[DFT-HSE06] copper gold gallium oxide CuAuGa2O4 (space group P-6m2): calculated band gap = 1.49 eV
[DFT-r2SCAN] intermetallic Y3AuZn8 (space group R3m): permittivity at 633 nm (ε1) = -8.3, permittivity at 633 nm (ε2) = 21
[DFT-r2SCAN] Ba3Nb5O15 (space group P4/mbm): mean Bader charge (Ba) = 1.63 e, mean Bader charge (Nb) = 2.83 e, mean Bader charge (O) = -1.27 e
[r²SCAN+rVV10] C13H7F4N (space group P21): hole mass (along b) = 1.7 m_e, hole mass (at 3° from c) = 24 m_e
[DFT-r2SCAN] intermetallic Pd8Cu3Au8 (space group P-1): mean Bader basin volume (Pd) = 15.3 Å³, mean Bader basin volume (Cu) = 11.5 Å³, mean Bader basin volume (Au) = 17.3 Å³
[r²SCAN+U shifted to the HSE06 gap] strontium manganese tin oxide Sr3MnSnO7 (space group I4mm): refractive index at long wavelengths = 2.14, electronic permittivity = 4.59, refractive index at 589 nm = 2.44, birefringence at long wavelengths = 0.079, birefringence at 589 nm = 0.377, onset of direct absorption at 1 per μm = 2.15 eV
[DFT-r2SCAN] Zr8C5 (space group R-3m): colour CIELAB (L*) = 70, colour CIELAB (a*) = 4, colour CIELAB (b*) = 4, colour CIELAB (C*) = 6
[r²SCAN+rVV10] C2H6O2S (space group Cmcm): formation energy = -0.49 eV per atom; vs experiment: formation enthalpy = -449.8 kJ/mol (quoted from NIST WebBook)